DFT results

With DFT (PBE), we obtain for hexagonal La₂O₃ in P3̄m1 (remark: without LO-TO splitting) a highest Γ-point phonon frequency of 427 cm-1. Measurements on it find a highest zone-centre phonon of 408 cm⁻¹ (single crystal, Raman spectroscopy). With MACE-MPA-0 (machine-learned potential), we obtain for orthorhombic Fe₃C in Pnma an average volume per atom of 9.5 A^3/atom. Experiment gives it a volume of 9.67 Å³/atom (140 K, diffraction).